Computed values

Pb<sub>2</sub>CGe (P-4m2, #115) by LDA (remark: doubtful: it includes the strain energy of another functional's geometry) → formation energy from the elements 1.00 eV atom⁻¹
CSi<sub>2</sub>Ge<sub>2</sub> (Cm, #8) by r²SCAN → cell volume per atom 16.8 Å3/atom
Ba<sub>2</sub>CaTe<sub>3</sub> (barium calcium telluride) (P-3m1, #164) by r²SCAN → K<sub>0</sub> 33 GPa
MgZrTeO<sub>6</sub> (P312, #149), (11-20) plane strained biaxially by +2% by HSE06 → out-of-plane strain ε<sub>⊥</sub> for the (11-20) orientation -1.468 %
Hf<sub>3</sub>Si<sub>2</sub> (hafnium silicide) (P4/mbm, #127), (001) plane strained biaxially by -1% by MS-PBEl → electronic density of states near the Fermi level (within about 0.2 eV) 0.680 states/eV per atom, elastic strain energy 3.128 meV/atom, mean in-plane stress (negative in compression) -2.865 GPa
In<sub>2</sub>Sn<sub>2</sub>BiSb (indium tin bismuth antimonide) (P-4m2, #115) by r²SCAN → crystallographic density D<sub>x</sub> 6.697 g cm⁻³, ⟨d<sub>NN</sub>⟩ 3.168 angstrom, average distance d<sub>avg</sub> from Bi to the 4 nearest atoms 3.228 angstrom, average distance d<sub>avg</sub> from Sb to the 4 nearest atoms 3.138 angstrom
Rh2CuGe (Fm-3m) by PBEsol → cell volume per atom 12.9 Å3/atom
intermetallic Zr<sub>3</sub>In (P6<sub>3</sub>/mmc, #194) by HSE12s → calculated electronic band gap 0.00 eV
InGaSSe (C2/m) by r²SCAN+rVV10 → harmonic mean of the directional hole effective masses 0.430 m_e
intermetallic WCuAl (Imma, #74) by optB88-vdW (remark: doubtful: it includes the strain energy of another functional's geometry) → formation energy from the elements -0.05 eV atom⁻¹
NaAg<sub>2</sub>TlCl<sub>6</sub> (sodium silver thallium chloride) (R3, #146) by PBEsol → softest optical mode frequency at q = 0 (negative if unstable) 37.40 cm⁻¹
Zn<sub>2</sub>SnO<sub>4</sub> (zinc tin oxide) (I-42d, #122) by LDA (remark: doubtful: it includes the strain energy of another functional's geometry) → formation energy from the elements -1.68 eV atom⁻¹
Fr<sub>2</sub>NbOF<sub>5</sub> (I4mm, #107), uniaxial [100] strain of -4.5% by HSE06 → calculated electronic band gap 6.26 eV
Be<sub>2</sub>Zn<sub>2</sub>STe<sub>3</sub> (Pmm2, #25) by BLYP+D4 → K<sub>0</sub> 60 GPa
TaWS<sub>3</sub>Se (P3m1, #156) by HSE06+D3(BJ) → cell volume per atom 18.1 Å3/atom
RbHCl<sub>2</sub> (I4/mcm, #140) by LDA → K<sub>0</sub> 20 GPa
Sn<sub>3</sub>Te<sub>2</sub>Se (R32, #155) by HISS → cell volume per atom 30.2 Å3/atom
double perovskite Sr2AlTaO6 (Fm-3m), +2.4% uniaxial strain along [001], other dimensions held by HSE06 → softest optical mode frequency at q = 0 (negative if unstable) 11.75 cm⁻¹
half-Heusler HfIrSb by RPA@r²SCAN → formation energy from the elements -0.98 eV atom⁻¹
intermetallic MnPtNi<sub>4</sub> (Cmmm, #65), uniaxial [100] strain of -1.5% by HSE12s → cell volume per atom 13.5 Å3/atom
intermetallic ZrPtPdZn (F-43m, #216) by HSE06 (remark: without LO-TO splitting) → maximum zone-center phonon frequency (no LO-TO splitting) 188 cm⁻¹
ordered Mo<sub>0.5</sub>W<sub>0.5</sub>Se<sub>2</sub> (P-6m2, #187) by r²SCAN+D3(BJ) → softest optical mode frequency at q = 0 (negative if unstable) 24.21 cm⁻¹
BeZn<sub>4</sub>Te<sub>5</sub> (beryllium zinc telluride) (I-4m2, #119) by PBEsol → elastic constant C<sub>13</sub> 40.56 GPa, elastic constant C<sub>33</sub> 76.27 GPa, elastic constant C<sub>44</sub> 34.44 GPa, polycrystalline Poisson's ratio ν (Hill average) 0.284, polycrystalline longitudinal sound velocity 3.934 km/s, speed of sound (shear waves, polycrystal) 2.162 km/s
VSe (vanadium selenide) (P6<sub>3</sub>/mmc, #194), uniaxial [0001] strain of +1% by HSE06 (remark: not the ground state) → softest optical mode frequency at q = 0 (negative if unstable) 155.5 cm⁻¹
Sn<sub>3</sub>BiSbSe<sub>6</sub> (P312, #149) by HSEsol+SOC → electronic density of states near the Fermi level (within about 0.4 eV) 0.132 states/eV per atom
Ba3Sc2Cu2O5S2 (I4/mmm), -2.25% uniaxial strain along [001], other dimensions held by r²SCAN+D3(BJ)-ATM → static ε<sub>r</sub> 19.8
Ti3MoAl2 (P-3m1) by PET-OMat-S (machine-learned potential) → formation energy from the elements -0.36 eV atom⁻¹
NaLiSc2Se4 (I-4) by LDA (remark: doubtful) → harmonic mean of the directional hole effective masses 2.693 m_e
SiC (P3m1, #156), (11-20) plane strained biaxially by -1.5% by QSGW → calculated electronic band gap 2.81 eV; vs experimental value: unstrained SiC (6-layer polytype, P63mc): band gap 3.02 eV (an indirect gap, less the exciton's binding energy, at 4.2 K, by photoluminescence)
AlPS<sub>4</sub> (I-4, #82), (001) plane strained biaxially by -1% by AM05 → calculated electronic band gap 2.34 eV
intermetallic Ta<sub>5</sub>V (Cmmm, #65) by HISS → softest optical mode frequency at q = 0 (negative if unstable) 76.72 cm⁻¹
BaSr<sub>2</sub>Pb<sub>3</sub>S<sub>6</sub> (barium strontium lead sulfide) (C2/m, #12) by HSE06 → calculated lowest direct bandgap 2.486 eV